First-principles data

formula; space group; case; method; remark; result; experimental value
gaseous Pt(CO)3(PMe3); -; name: tricarbonyl(trimethylphosphine)platinum; ωB97X-D3(BJ); -; zero-point energy 3.781 eV; -
aqueous conversion of [Fe(C6H19N4)(OH)(H2O)2]³⁺ (distorted octahedral, sextet, ligand bound by 3 amine N, protonated at amine N) to [Fe(C6H19N4)(OH)(H2O)2]³⁺ (octahedral, doublet, ligand bound by 3 amine N, protonated at amine N); -; ligand, in any protonation state: triethylenetetramine; PBE0-D3(BJ)/SMD//B3LYP-D4 with no outer waters; not checked against measurements; standard Gibbs energy change at 25 °C 64.4 kJ/mol; -
amorphous oxide with a metal composition of In:Ga:Zn = 2:1:2; -; "O atom (neighbours Zn at 2.05 Å (which has 4 O), In at 2.08 Å (4 O), In at 2.10 Å (6 O), In at 2.17 Å (5 O); 2.25 Å from the defect) at an O vacancy (charge +2; the missing O was bonded to 1 In and 3 Zn; nearest metals Zn at 1.9 Å, Zn at 2.4 Å, Zn at 2.4 Å, In at 2.6 Å and Zn at 3.1 Å), broadened by 1 eV, energy scale aligned to the experimental peak of ZnO"; LAK with a full core hole on r2SCAN geometries; "not checked against measurements; a learned potential made the glass"; "peak cross-section of the O K-edge absorption (1st of 3 peaks) 0.95 Mb; peak cross-section of the O K-edge absorption (2nd of 3 peaks) 0.65 Mb; peak cross-section of the O K-edge absorption (3rd of 3 peaks) 0.50 Mb"; -
Ge4SeS3; P-1, triclinic; Si_Se, ordered phase of the alloy; r2SCAN+rVV10 with HSE06 band edges; a further charge may be stable; lowest stable charge -2 e; -
ZrHfO4; Pc, monoclinic; (Ta_Hf + v_O) complex, polar orthorhombic phase, Hf and Zr in alternate (001) planes, charge 0, spin 1/2, on the O site with 2 Hf and 2 Zr at a mean 2.19 Å, about C1 symmetry, nucleus: O with 1 Hf at 2.14 Å, 2 Zr at 2.15 to 2.21 Å and 1 Ta at 2.18 Å, 2.18 Å from the atom with the most spin; HSE06; -; "isotropic ¹⁷O hyperfine coupling a 1.37 MHz; axial ¹⁷O hyperfine coupling b (A∥ = a + 2b) -2.87 MHz; quadrupole coupling eQVzz/h of ¹⁷O -2.26 MHz; field-gradient asymmetry η 0.43; net spin on the atom (in its Voronoi cell) 0.040 electrons; net p spin on the atom (in its PAW sphere) 0.005 electrons"; -
adsorbate-free β-Ga2O3(010); -; "surface Ga atom (bonded to 3 O, and to O of the adsorbate; 0.4 Å below the adsorbate-free surface's top heavy atom) beside intact adsorbed HCOOH, coverage 0.73 × 10¹⁴ cm⁻²"; HSE06 ΔSCF on r2SCAN+rVV10 geometries; "its lab check passed, but had no case like this; the surface is metastable, as it has a lower form; its calibration, in a metal, may not carry over; at best metastable, as a reacted form is lower; a bond of the surface opens"; core-level Ga 2p3/2 binding energy (from the vacuum level of the adsorbate-free surface, calibrated to one measured line) 1123.46 eV; -
gas-phase dissociation NbF5(OMe2) → NbF5 + Me2O; -; -; PBE0-D3(BJ)//ωB97X-D3(BJ); not checked against measurements; bond dissociation energy at 0 K 0.89 eV; -
IrH(CO)4(ads) → Ir(CO)4(ads) + H(ads) on Ir(111) at an O precoverage of 7.8 nm⁻²; -; slab area 1.03 × 10⁻¹⁴ cm² per cell; harmonic transition-state theory on RPBE//rev-vdW-DF2; "the layer rearranges into a higher form than its reference, and a lower one may exist; an adsorbed state may be short-lived; may be too fast, as any rise to the separated fragments isn't counted; the reactant is unbound in this method, so this means little"; "log10 of the forward rate constant in s⁻¹ (200 °C) 12.5; log10 of the forward rate constant in s⁻¹ (300 °C) 12.6; log10 of the forward rate constant in s⁻¹ (400 °C) 12.6"; -
ZrSiO4; I41/amd; Ca on Zr's site; DD-RSH-CAM; a charge may not be stable; emission width at 300 K (electron capture at charge -1) 0.86 eV; -
hydroxylated α-Al2O3(0001), with 15.3 bridging OH per nm²; -; band of the Al-O stretch of OH bonded to two Al (2 modes per cell) at the reacting site after the step O-SiMe3* + ZnEt2 → O-ZnEt* + SiMe3Et (earlier: SiMe3(NMe2) binds at O-H and loses NMe2 as HNMe2), 1.4 nm² cell; r2SCAN+rVV10; "such values missed their lab check in r2SCAN+rVV10; the product may have lower forms; less sure, as it couples to atoms that were held"; harmonic wavenumber (intensity-weighted mean) 665 cm-1; -
hydroxylated (101) face of α-cristobalite SiO2 with 4.9 OH nm⁻² present as single silanols; -; band of the Si-O stretch of O bonded to Hf and Si (one mode per cell) at the reacting site after the step O-H* + Hf(MeCp)2Me(OMe) → O-Hf(MeCp)2(OMe)* + CH4, computational cell 1.6 nm² in area; r2SCAN+rVV10; "such values missed their lab check in r2SCAN+rVV10; the product may have lower forms"; harmonic wavenumber 1030 cm-1; -
pristine cobalt (0001) substrate; -; "surface Co atom (bonded to 9 Co, and to Cl and Zr of the adsorbate; 0.1 Å above the adsorbate-free surface's top heavy atom; one of 2 alike) beside intact adsorbed ZrCl4, coverage 1.19 × 10¹⁴ cm⁻²"; r2SCAN ΔSCF on r2SCAN+rVV10 geometries; "its lab check passed, but had no case like this; about the mean of a spin-split line"; "core-level Co 2p3/2 binding-energy shift (relative to the substrate's own line) -0.12 eV; initial-state part of the Co 2p3/2 shift (relative to the substrate's own line) -0.12 eV; final-state (screening) part of the Co 2p3/2 shift (relative to the substrate's own line) 0.00 eV"; -
TaC; Fm-3m; in shear on (111) along [11-2], other stresses relaxed; r2SCAN; past the first instability in r2SCAN; "shortest Ta-C distance (among the unstrained crystal's neighbours, at the highest stress) 1.99 Å; longest Ta-C distance (among the unstrained crystal's neighbours, at the highest stress) 2.64 Å"; -
AlN; -; (Ca_Al + Mg_Al) complex, charge +1, spin 3/2, about Cs symmetry, nucleus: N with 2 Al at 1.86 to 1.87 Å, 1 Mg at 2.11 Å and 1 Ca at 2.20 Å, with the most spin; HSE06; "a state with opposed spins is lower; the ground state is unsure"; net p spin on the atom (in its PAW sphere) 0.497 electrons; -
an O vacancy in amorphous Ga-Zn oxide (Ga:Zn = 1:5); -; -; HSE06 + transition-state theory with r2SCAN prefactors; "a learned potential made the glass; not checked against measurements"; standard deviation over samples of the activation energy of the defect's diffusivity (charge +2, 100 to 400 °C) 0.14 eV; -
N2O(ads) → N2(ads) + O(ads) on Ru(0001) at a PhEt precoverage of 1.3 nm⁻²; -; 1.59 nm² cell, PhEt: ethylbenzene; harmonic transition-state theory on optB88-vdW//rev-vdW-DF2; the same calculation in rev-vdW-DF2 missed its lab check on clean surfaces' barriers; "log10 of the forward rate constant in s⁻¹ (200 °C) 12.2; log10 of the forward rate constant in s⁻¹ (300 °C) 12.4; log10 of the forward rate constant in s⁻¹ (400 °C) 12.5; log10 of the backward rate constant in s⁻¹ (300 °C, per site at unit coverages) -12.4; log10 of the reaction probability per collision from the gas (300 °C, if the layer doesn't block it) 0.0"; -
Cu3Sn; Pmmn; D0a structure, axes b < c < a; r2SCAN; -; "lattice constant a 5.471 Å; lattice constant b 4.285 Å; lattice constant c 4.781 Å"; a = 4.32, b = 5.49, c = 4.74 Å (diffraction, on the paper's own axes)
pristine aluminum (111) substrate; -; "Si atom (in Cl5Si2; bonded to 3 Cl and Si) of reacted Si2Cl6 (split into Cl5Si2 (on Al) and Cl (on Al)), coverage 0.91 × 10¹⁴ cm⁻²"; PBEsol ΔSCF on r2SCAN+rVV10 geometries; "its lab check passed, but had no case like this; other products may be lower; a charge-transfer final state, so the main line may lie higher"; core-level Si 2p3/2 binding energy (from the Fermi level, calibrated to one measured line) 102.24 eV; -
Cl_O in amorphous In-Ga oxide (In:Ga = 2:1); -; O site, d(O–In) = 2.08, 2.14, 2.15, 2.40 Å in the pristine structure; HSE06 (relaxed in HSE06); "a learned potential made the glass; not checked against measurements; one site in one model"; Fermi level, counted upwards from the conduction band minimum, at which the ion takes two electrons and parts into a neutral O vacancy and a distant ion (charge +1) 0.44 eV; -
an O vacancy holding one H in amorphous In-Ga-Sn oxide (In:Ga:Sn = 1:1:1); -; mean over sites, Fermi level at the conduction band minimum, against ½O2 and ½H2; r2SCAN; "a learned potential made the glass; not checked against measurements; some of its traps are shallow in r2SCAN, and may ionise in a larger cell; at some sites another trap is over 1 eV lower"; formation energy (charge -1) 5.05 eV; -
GaN(10-10), with one F on each top Ga and one H on each top N; -; "O atom (in Cl2MoO2; bonded to Mo) of reacted MoO2Cl2 (turned into Cl2FMoO2 (with F from the slab, on F and Ga)), coverage 1.01 × 10¹⁴ cm⁻²"; HSE06 ΔSCF on r2SCAN+rVV10 geometries; "its lab check passed, but had no case like this; other products may be lower"; core-level O 1s binding energy (from the vacuum level of the adsorbate-free surface, calibrated to one measured line) 537.76 eV; -
freestanding monolayer h-BN with Ag substituted at the N site; -; -; HSE06; such sites, shapes and spins missed their lab check; "net spin moment (charge +2) 0.0 μB; distance from the Ag atom to its nearest neighbour, B (charge +2) 2.27 Å; Bader charge of the Ag atom (charge +2) 0.15 e; net spin moment (charge +1) 1 μB; distance from the Ag atom to its nearest neighbour, B (charge +1) 2.36 Å; Bader charge of the Ag atom (charge +1) -0.01 e"; -
adsorption of HBr on fluorinated wurtzite ZnO(0001) carrying 5.6 bridging F per square nanometre; -; coverage 0.92 per nm², reacted: split into Br (on Zn) and H (on O), 1 Br-H bond opened; r2SCAN+rVV10; the slab has an unscreened polarization field; nonlocal dispersion term of the adsorption energy -0.20 eV; -
outward migration of boron at Nb(110); -; areal density 1.6 B atoms/nm², from the strongest binding site no more than 2.15 Å below the surface to the strongest one on it; RPBE + harmonic transition-state theory on rescaled rev-vdW-DF2 geometries and vibrations; not checked against measurements; "log10 of the rate constant in s⁻¹ (200 °C) 3.4; log10 of the rate constant in s⁻¹ (300 °C) 5.1; log10 of the rate constant in s⁻¹ (400 °C) 6.3"; -
anatase TiO2 supercell of 16 formula units with 1 Ti replaced by In and 1 H added interstitially; -; most stable ordering found, relaxed to zero stress, space group Pm, a ≤ b in the parent anatase cell, single domain at 0 K, clamped lattice; r2SCAN+rVV10 with PBEsol's Born charges and ε∞; "this method missed its lab check; the cell is polar, so this may be a frozen ferroelectric's response"; "mean static permittivity 61.6; static permittivity along a 99.0; static permittivity along b 59.4; static permittivity along c 26.3"; -
dimerized Ge(100) (2×1) fully covered by OH/H pairs, one per dimer, with the OH groups in line along one side of the row; -; "surface O atom (bonded to H and Ge, and to Al of the adsorbate; level with the adsorbate-free surface's top heavy atom) beside the adsorbed product of the step O-H* + AlCl3 → O-AlCl2* + HCl, coverage 0.78 × 10¹⁴ cm⁻²"; PBEsol ΔSCF on r2SCAN+rVV10 geometries; "its lab check passed, but had no case like this; the product may have lower forms"; core-level O 1s binding energy (from the vacuum level of the adsorbate-free surface, calibrated to one measured line) 537.55 eV; -
Hf; P63/mmc, hexagonal; vacancy-mediated migration of Ni, on the Hf sublattice, in a pair with one Hf vacancy; r2SCAN; -; "magnetic moment of Ni (in the lowest state) 0 μB; relaxation volume (in the lowest state) -17.2 Å³; shortest Ni-Hf distance (in the lowest state) 2.60 Å"; -
hafnon (HfSiO4); -; (Si_Hf + Ti_Hf) complex, charge state -1, total spin 1/2, point group approx. Cs; HSE06; -; "net spin on all the Hf atoms 0.00 electrons; net spin on all the O atoms 0.07 electrons; net spin on all the Si atoms 0.01 electrons; net spin on all the Ti atoms 0.92 electrons"; -
gaseous SF4Cl; -; name: chlorotetrafluorosulfur; binary-encounter-Bethe (BEB) theory on G0W0 levels//ωB97X-D3(BJ); not checked against measurements; "electron-impact ionization rate coefficient (Maxwellian electrons, kT = 2 eV) 7.7e-17 m³/s; electron-impact ionization rate coefficient (Maxwellian electrons, kT = 3 eV) 8.8e-16 m³/s; electron-impact ionization rate coefficient (Maxwellian electrons, kT = 5 eV) 7.7e-15 m³/s; electron-impact ionization rate coefficient (Maxwellian electrons, kT = 10 eV) 5.2e-14 m³/s"; -
Al2MgO4 spinel; Fd-3m, cubic; Pd_Mg; r2SCAN with HSE06 band edges; "less sure for a partly filled d or f shell; a charge may not be stable; an unsure finite-size correction; the carriers may be the host's own; the host's gap may be too narrow"; "transition level above valence band (+3/+2) 0.09 eV; transition level below conduction band (+3/+2) 7.09 eV"; -
C-type Y2O3; -; (Hf_Y + H_i) complex, charge -1, C1 symmetry, local vibrational mode: the 3rd highest of 3; RPBE at r2SCAN's lattice; -; harmonic wavenumber 932 cm-1; -
V_O with added N near the a-Al2O3/a-InGa3Zn2O8 interface; -; a-Al2O3 side of interface 1, d = 1.2 Å; HSE06; "one site in one model; the passivant doesn't stay bonded at the defect"; "net spin moment (charge state +5) 0.00 μB; length of the N atom's shortest bond, to O (charge state +5) 1.197 Å; intrinsic atomic orbital (IAO) charge of the N atom (charge state +5) 0.36 e"; -